hexagonal Mo₂CGe in P6̄m2
functional: DFT-r2SCAN
elastic stiffness constant C13: 176.2 GPa
elastic stiffness constant C33: 495.9 GPa
elastic stiffness constant C44: 196.6 GPa
Drude plasma energy ħω_p averaged over directions: 4.090 eV
intraband plasma frequency ωp (E ∥ ab): 3.492 eV
Drude plasma frequency for light polarized along c: 5.079 eV

delta′-NbN in P63/mmc
functional: DFT-r2SCAN
elastic stiffness constant C13: 163.9 GPa
elastic stiffness constant C33: 666.2 GPa
elastic stiffness constant C44: 210.2 GPa
Drude plasma energy ħω_p averaged over directions: 3.097 eV
intraband plasma frequency ωp (E ∥ ab): 2.899 eV
Drude plasma frequency for light polarized along c: 3.458 eV
measured: NbN (Fm-3m): plasma energy 9.15 eV (film, Drude-Lorentz fit to a published dielectric function), plasma energy 10.6 eV (film, ellipsometry)

hcp hafnium in P6₃/mmc
functional: DFT-PBEsol
elastic stiffness constant C13: 74.11 GPa
elastic stiffness constant C33: 206.4 GPa
elastic stiffness constant C44: 51.82 GPa
VRH Poisson's ratio: 0.289
polycrystalline longitudinal sound velocity: 3.719 km/s
vt (polycrystal): 2.026 km/s
measured: C13 66.1 GPa (α, hcp, single crystal, 298 K, adiabatic), C33 197 GPa (hcp, single crystal), C44 55.7 GPa, Poisson's ratio 0.28 (polycrystal average from elastic constants), longitudinal speed of sound 3671 m/s (hcp, 293 K), transverse speed of sound 2000 m/s (hcp)

tetragonal intermetallic TiRhCoAl in P4mm
functional: DFT-PBEsol
elastic stiffness constant C13: 152.5 GPa
elastic stiffness constant C33: 317.8 GPa
elastic stiffness constant C44: 89.29 GPa
Drude plasma energy ħω_p averaged over directions: 3.289 eV
intraband plasma frequency ωp (E ∥ ab): 3.724 eV
Drude plasma frequency for light polarized along c: 2.169 eV

tetragonal TiSiC₂ in P4̄m2
functional: DFT-PBEsol
elastic stiffness constant C13: 138.2 GPa
elastic stiffness constant C33: 300.4 GPa
elastic stiffness constant C44: 47.21 GPa
VRH Poisson's ratio: 0.363
polycrystalline longitudinal sound velocity: 8.627 km/s
vt (polycrystal): 4.005 km/s

Zn2STe in P-4m2
functional: DFT-PBEsol
elastic stiffness constant C13: 50.06 GPa
elastic stiffness constant C33: 84.27 GPa
elastic stiffness constant C44: 36.09 GPa
VRH Poisson's ratio: 0.306
polycrystalline longitudinal sound velocity: 4.383 km/s
vt (polycrystal): 2.316 km/s

tetragonal diplatinum silicide (Pt₂Si) in I4/mmm, at 5 GPa
functional: DFT-PBEsol
elastic stiffness constant C13: 217.2 GPa
elastic stiffness constant C33: 284.5 GPa
elastic stiffness constant C44: 70.21 GPa
VRH Poisson's ratio: 0.370
polycrystalline longitudinal sound velocity: 4.778 km/s
vt (polycrystal): 2.173 km/s

tetragonal GaAl₂P₂As in I4̄m2
functional: DFT (LDA)
elastic stiffness constant C13: 62.53 GPa
elastic stiffness constant C33: 128.8 GPa
elastic stiffness constant C44: 60.82 GPa
VRH Poisson's ratio: 0.263
empirical-model Hv: 7.205 GPa
polycrystalline longitudinal sound velocity: 6.501 km/s

trigonal WMoCSi in P3m1
functional: DFT-PBEsol
elastic stiffness constant C13: 194.7 GPa
elastic stiffness constant C33: 570.7 GPa
elastic stiffness constant C44: 225.3 GPa
Drude plasma energy ħω_p averaged over directions: 3.985 eV
intraband plasma frequency ωp (E ∥ ab): 3.534 eV
Drude plasma frequency for light polarized along c: 4.762 eV

NbC in P-6m2, on the lattice of NbN
functional: DFT (LDA)
elastic stiffness constant C13: 199.1 GPa
elastic stiffness constant C33: 862.8 GPa
elastic stiffness constant C44: 67.99 GPa
VRH Poisson's ratio: 0.342
polycrystalline longitudinal sound velocity: 8.168 km/s
vt (polycrystal): 4.002 km/s
measured: unstrained NbC (fcc, Fm-3m): Poisson's ratio 0.21

TaSiC2 in P3m1
functional: DFT-PBEsol
elastic stiffness constant C13: 118.7 GPa
elastic stiffness constant C33: 392.8 GPa
elastic stiffness constant C44: 68.57 GPa
VRH Poisson's ratio: 0.293
polycrystalline longitudinal sound velocity: 6.560 km/s
vt (polycrystal): 3.552 km/s

trigonal scandium aluminum gallium nitride ScAlGaN₃ in P3m1
functional: DFT-PBE
elastic stiffness constant C13: 89.86 GPa
elastic stiffness constant C33: 488.9 GPa
elastic stiffness constant C44: 123.0 GPa
VRH Poisson's ratio: 0.234
polycrystalline longitudinal sound velocity: 9.019 km/s
vt (polycrystal): 5.317 km/s

hexagonal Mo₂SiP in P6̄m2
functional: DFT-PBEsol
elastic stiffness constant C13: 179.5 GPa
elastic stiffness constant C33: 443.8 GPa
elastic stiffness constant C44: 191.5 GPa
Drude plasma energy ħω_p averaged over directions: 4.298 eV
intraband plasma frequency ωp (E ∥ ab): 4.361 eV
Drude plasma frequency for light polarized along c: 4.169 eV

CaC2-type lanthanum dicarbide
functional: DFT-PBE
elastic stiffness constant C13: 26.82 GPa
elastic stiffness constant C33: 361.2 GPa
elastic stiffness constant C44: 9.17 GPa
VRH Poisson's ratio: 0.345

hexagonal titanium molybdenum nitride TiMoN₂ in P6̄m2
functional: DFT-PBEsol
elastic stiffness constant C13: 146.1 GPa
elastic stiffness constant C33: 766.4 GPa
elastic stiffness constant C44: 223.2 GPa
Drude plasma energy ħω_p averaged over directions: 2.183 eV
intraband plasma frequency ωp (E ∥ ab): 2.481 eV
(ρλ)_avg over directions: 25.60 10⁻¹⁶ Ω m²

KInTe2 in I4/mcm
functional: DFT-PBEsol
elastic stiffness constant C13: 8.37 GPa
elastic stiffness constant C33: 53.47 GPa
elastic stiffness constant C44: 10.09 GPa
VRH Poisson's ratio: 0.247
polycrystalline longitudinal sound velocity: 2.616 km/s
vt (polycrystal): 1.517 km/s

1T-palladium ditelluride, at 2 GPa
functional: DFT-PBEsol
elastic stiffness constant C13: 61.85 GPa
elastic stiffness constant C33: 100.3 GPa
elastic stiffness constant C44: 44.64 GPa
VRH Poisson's ratio: 0.313
polycrystalline longitudinal sound velocity: 3.896 km/s
vt (polycrystal): 2.034 km/s

trigonal HfSiC₂ in P3m1
functional: DFT-PBEsol
elastic stiffness constant C13: 131.5 GPa
elastic stiffness constant C33: 240.2 GPa
elastic stiffness constant C44: 45.29 GPa
VRH Poisson's ratio: 0.336
polycrystalline longitudinal sound velocity: 5.888 km/s
vt (polycrystal): 2.928 km/s

tetragonal yttrium gallium nitride YGaN₂ in P4̄m2
functional: optB88-vdW
elastic stiffness constant C13: 110.1 GPa
elastic stiffness constant C33: 158.8 GPa
elastic stiffness constant C44: 29.48 GPa
VRH Poisson's ratio: 0.381
polycrystalline longitudinal sound velocity: 5.763 km/s
vt (polycrystal): 2.530 km/s

trigonal cesium gold telluride CsAu₃Te₂ in P3̄m1
functional: DFT-PBEsol
elastic stiffness constant C13: 11.06 GPa
elastic stiffness constant C33: 11.27 GPa
elastic stiffness constant C44: 12.51 GPa
VRH Poisson's ratio: 0.307
polycrystalline longitudinal sound velocity: 1.531 km/s
vt (polycrystal): 0.808 km/s

Ge2STe in R3m
functional: rev-vdW-DF2
elastic stiffness constant C13: 24.26 GPa
elastic stiffness constant C33: 41.08 GPa
elastic stiffness constant C44: 33.20 GPa
VRH Poisson's ratio: 0.244
polycrystalline longitudinal sound velocity: 3.695 km/s
vt (polycrystal): 2.149 km/s

anti-CdCl2-type caesium oxide in R3̄m, at 4.5 GPa
functional: DFT-PBEsol
elastic stiffness constant C13: 33.67 GPa
elastic stiffness constant C33: 55.50 GPa
elastic stiffness constant C44: 15.35 GPa
VRH Poisson's ratio: 0.360
polycrystalline longitudinal sound velocity: 3.066 km/s
vt (polycrystal): 1.435 km/s

hexagonal intermetallic TiRhAl₂ in P6̄m2
functional: DFT-PBEsol
elastic stiffness constant C13: 106.7 GPa
elastic stiffness constant C33: 265.1 GPa
elastic stiffness constant C44: 99.18 GPa
Drude plasma energy ħω_p averaged over directions: 4.633 eV
intraband plasma frequency ωp (E ∥ ab): 5.110 eV
Drude plasma frequency for light polarized along c: 3.489 eV

GaBNP in P3m1, +1.2% biaxial strain in the (0001) plane
functional: DFT-PBEsol
elastic stiffness constant C13: 44.93 GPa
elastic stiffness constant C33: 422.9 GPa
elastic stiffness constant C44: 83.95 GPa
E(ε) − E(0): 4.109 meV per atom
direction-averaged in-plane stress σip (positive for tension): 4.825 GPa
VRH Poisson's ratio: 0.199

tetragonal GaB₂N₂P in I4̄m2, +3.6% biaxial strain in the (001) plane
functional: DFT-PBEsol
elastic stiffness constant C13: 115.6 GPa
elastic stiffness constant C33: 340.3 GPa
elastic stiffness constant C44: 141.1 GPa
E(ε) − E(0): 28.34 meV per atom
direction-averaged in-plane stress σip (positive for tension): 12.67 GPa
VRH Poisson's ratio: 0.194

rhombohedral Ti₂CO in R3̄m
functional: DFT-PBEsol
elastic stiffness constant C13: 146.1 GPa
elastic stiffness constant C33: 413.1 GPa
elastic stiffness constant C44: 152.1 GPa
Drude plasma energy ħω_p averaged over directions: 5.906 eV
intraband plasma frequency ωp (E ∥ ab): 6.749 eV
Drude plasma frequency for light polarized along c: 3.682 eV

wurtzite aluminium phosphide
functional: DFT-PBEsol
elastic stiffness constant C13: 45.76 GPa
elastic stiffness constant C33: 172.3 GPa
elastic stiffness constant C44: 36.15 GPa
VRH Poisson's ratio: 0.282
empirical-model Hv: 6.691 GPa
polycrystalline longitudinal sound velocity: 7.872 km/s
measured: AlP (F-43m): microindentation hardness 5.5 GPa

InScN2 in P-4m2
functional: DFT (LDA)
elastic stiffness constant C13: 132.1 GPa
elastic stiffness constant C33: 175.2 GPa
elastic stiffness constant C44: 61.80 GPa
VRH Poisson's ratio: 0.365
polycrystalline longitudinal sound velocity: 6.239 km/s
vt (polycrystal): 2.879 km/s

trigonal beryllium cadmium zinc telluride BeCdZnTe₃ in P3m1
functional: DFT-PBE
elastic stiffness constant C13: 25.94 GPa
elastic stiffness constant C33: 91.06 GPa
elastic stiffness constant C44: 18.57 GPa
VRH Poisson's ratio: 0.292
polycrystalline longitudinal sound velocity: 3.633 km/s
vt (polycrystal): 1.970 km/s

TiHfCO in P4/mmm
functional: DFT-r2SCAN
elastic stiffness constant C13: 87.13 GPa
elastic stiffness constant C33: 549.2 GPa
elastic stiffness constant C44: 118.1 GPa
VRH Poisson's ratio: 0.242
polycrystalline longitudinal sound velocity: 6.909 km/s
vt (polycrystal): 4.029 km/s

LiYS2 in R-3m
functional: DFT-PBEsol
elastic stiffness constant C13: 25.39 GPa
elastic stiffness constant C33: 77.51 GPa
elastic stiffness constant C44: 24.46 GPa
VRH Poisson's ratio: 0.242
polycrystalline longitudinal sound velocity: 5.328 km/s
vt (polycrystal): 3.107 km/s

tetragonal intermetallic Mo₂RhPt in P4mm
functional: DFT-PBEsol
elastic stiffness constant C13: 219.0 GPa
elastic stiffness constant C33: 417.6 GPa
elastic stiffness constant C44: 104.7 GPa
Drude plasma energy ħω_p averaged over directions: 5.867 eV
intraband plasma frequency ωp (E ∥ ab): 6.516 eV
Drude plasma frequency for light polarized along c: 4.283 eV